Simulation summary

orthorhombic nickel monosilicide (No. 62) was studied in r2SCAN, where its elastic Debye temperature equals 564.1 K. In experiments on it, the Debye temperature is 497 K (single crystal, calorimetric, T^3 term of the low-temperature specific heat).
tetragonal yttrium titanium oxysulfide (101) (No. 139) (film thickness 3.7 Å) was studied in PBEsol, where its electron affinity equals 4.1 eV.
rhombohedral MgBa<sub>2</sub>B<sub>2</sub>O<sub>6</sub> (No. 166) was studied in LDA, where its calculated widest gap near the Fermi level equals 4.681 eV and its calculated gap between filled and empty levels equals 4.681 eV.
A neutral vacant vanadium site (Va<sub>V</sub>) (site 3 of 5) in orthorhombic CuV<sub>12</sub>Ge<sub>3</sub> (No. 47) (32-atom simulation cell) was studied in r2SCAN, where its largest shift of a host atom equals 0.152 Å.
Within HSE06, tetragonal MnNaK<sub>2</sub>Cl<sub>6</sub> (No. 87) is found to have a calculated widest gap near the Fermi level of 1.946 eV, a calculated gap between filled and empty levels of 1.896 eV and a largest spin moment on one atom of 3.836 μB.
rhombohedral Ni<sub>2</sub>CoRu (11-20) (No. 166) (film thickness 5.1 Å) was studied in PBEsol, where its magnetic moment equals 0.8 μB/atom.
tetragonal AlAgMg<sub>6</sub> (100) (No. 139) (film thickness 11.2 Å) was studied in HSE06, where its work function equals 3.7 eV.
Within HSE06, a (10-10)-oriented slab of Cd<sub>2</sub>Pr (around 9 angstroms thick, outermost cadmium swapped out for lead) is found to have a density of states within about 0.2 eV of the Fermi level of 0.362 states/eV per atom, a spin polarisation near the Fermi level of 12.51 % and a largest spin moment on one atom of 2.209 μB.
Within PBEsol, trigonal ZrTl<sub>2</sub>F<sub>6</sub> (10-10) (No. 164) (film thickness 15.8 Å) is found to have an electron affinity of 2.2 eV.
tetragonal Zn<sub>8</sub>Hf (110) (No. 139) (film thickness 11.7 Å) was studied in vdW-DF-C09, where its surface energy equals 1.7 J/m2.
orthorhombic OsMgO<sub>4</sub> (010) (No. 65) (film thickness 16.2 Å) was studied in HSE06 (remark: doubtful: it includes the strain energy of another functional's geometry), where its surface energy equals 0.7 J/m2.
Within HSE06, orthorhombic Sn<sub>2</sub>Pd<sub>3</sub>Ag<sub>3</sub> (No. 25) is found to have a density of states within about 0.4 eV of the Fermi level of 0.313 states/eV per atom.
C substituting for N (6-fold site) in Ca3NbN3 (Cmcm) (1 in 12) was studied in HSE06, where its calculated gap between filled and empty levels equals 0.000 eV.
orthorhombic Nb<sub>2</sub>N<sub>3</sub> (No. 62) was studied in r²SCAN+SOC, where its density of states within about 0.4 eV of the Fermi level equals 0.267 states/eV per atom.
tetragonal Au<sub>2</sub>Ti (No. 139) was studied in LDA, where its density of states within about 0.4 eV of the Fermi level equals 0.758 states/eV per atom and its largest spin moment on one atom equals 0.000 μB.
A neutral Sc vacancy (site 1 of 2) in Sc3TiN4 (Cmmm) (32-atom cell, from the pure elements) was studied in r²SCAN+rVV10, where its formation energy equals 5.0 eV.